When Cu2La2O5 (space group P4_2/m, tetragonal) is calculated with BEEF-vdW, the volume is 14.1 Å³ per atom. Experiment gives Cu2La2O5 (Pbam) a volume of 12.52 Å³/atom (296 K, diffraction).